DFT results

| compound | space group | system | theory | remark | result | measured |
|---|---|---|---|---|---|---|
| Zn2Hg2MgSe5 | I-4m2, No. 119 | - | evGW0@r2SCAN | - | calculated lowest direct band-gap energy E_dir 1.427 eV | - |
| Sn4S3Te | Amm2 | +1.6% biaxial strain in the (100) plane, other dimensions held | HSE | - | calculated lowest direct band-gap energy E_dir 0.236 eV | - |
| SeO2 | P212121, No. 19 | at 1 GPa | DFT-LDA | - | calculated lowest direct band-gap energy E_dir 3.337 eV | - |
| TlKO | C2/m, No. 12 | +0.8% uniaxial strain along [100] | GW (G0W0@HSE06) | - | calculated lowest direct band-gap energy E_dir 2.973 eV | - |
| Mg2GeO4 | I-42d, No. 122 | on the lattice of Mg2SiO4 | B3LYP | - | calculated lowest direct band-gap energy E_dir 5.933 eV | Mg2GeO4 (spinel, Fd-3m): optical gap = 5.1 eV (film, spectroscopic ellipsometry) |
| Sn5Ge3O8 | P4mm | P4mm order with 17% unlike pairs | r2SCAN+rVV10 | doubtful: the gap is so narrow that the bands may be crossed or inverted | calculated lowest direct band-gap energy E_dir 0.694 eV | - |
| Pt2ZrS2Se4 | P-3m1, No. 164 | - | r2SCAN+D3(BJ) | doubtful: the gap is so narrow that the bands may be crossed or inverted | calculated lowest direct band-gap energy E_dir 0.600 eV | - |
| PbCsBr3 | R-3c, No. 167 | - | PBE0-1/3 | - | calculated lowest direct band-gap energy E_dir 3.727 eV | - |
| CdNaF3 | R3c, No. 161 | - | HSE | - | calculated lowest direct band-gap energy E_dir 5.524 eV; median energy of optical excitations 15.06 eV | - |
| MgZn2O3 | P3m1 | +2.4% uniaxial strain along [11-20], other dimensions held | GGA-PBEsol | - | calculated lowest direct band-gap energy E_dir 1.105 eV | MgZn2O3 (alloy, P63mc): band gap = 3.99 eV (film, optical transmission) |
| stannite ZnCu2SiTe4 | I-42m, No. 121 | -1.5% biaxial strain in the (110) plane | GW (G0W0@r2SCAN) | - | calculated lowest direct band-gap energy E_dir 0.968 eV | unstrained ZnCu2SiTe4 (stannite, I-42m): band gap = 1.47 eV (300 K, direct) |
| Cs2SeO3 | P321 | - | GW (G0W0@r2SCAN) | - | calculated lowest direct band-gap energy E_dir 6.667 eV | - |
| ZnGe2O5 | C2/c, No. 15 | - | evGW0@PBEsol | - | calculated lowest direct band-gap energy E_dir 4.555 eV | - |
| Cd2Cu2Ba2S5 | C2/m, No. 12 | - | GAM | - | calculated lowest direct band-gap energy E_dir 1.127 eV | band gap = 2.21 eV (UV-vis diffuse reflectance) |
| Ga2STe2 | Imm2, No. 44 | -1.5% biaxial strain in the (100) plane | optB88-vdW | - | calculated lowest direct band-gap energy E_dir 1.440 eV | - |
| Lu2S3 | Pnma, No. 62 | -2% uniaxial strain along [001] | HSE | - | calculated lowest direct band-gap energy E_dir 1.485 eV | - |
| Sb4S3Se3 | - | freestanding sheet, +4% biaxial strain in its plane | GGA-PBEsol | - | calculated lowest direct band-gap energy E_dir 0.867 eV | - |
| K4CuAgSbBi | Cm, No. 8 | +1.5% uniaxial strain along [001] | ωB97X | - | calculated lowest direct band-gap energy E_dir 5.580 eV | - |
| WMo3Se8 | P-6m2 | - | evGW0@r2SCAN | - | calculated lowest direct band-gap energy E_dir 2.054 eV | - |
| Tl2PtF6 | P-3m1, No. 164 | +3% uniaxial strain along [1-100], other dimensions held | TPSS | - | calculated lowest direct band-gap energy E_dir 2.476 eV | - |
| PdSnS | Pca21 | - | HSE03 | - | calculated lowest direct band-gap energy E_dir 0.519 eV | - |
| HfSiO4 | F-43m, No. 216 | -2.4% uniaxial strain along [110] | GW (G0W0@PBE) | - | calculated lowest direct band-gap energy E_dir 7.007 eV | - |
| Mg3Zn2S4Se | R3m, No. 160 | - | HSE | - | calculated lowest direct band-gap energy E_dir 3.187 eV | - |
| HgCa4Te4S | Immm, No. 71 | - | HSE | - | calculated lowest direct band-gap energy E_dir 1.501 eV | - |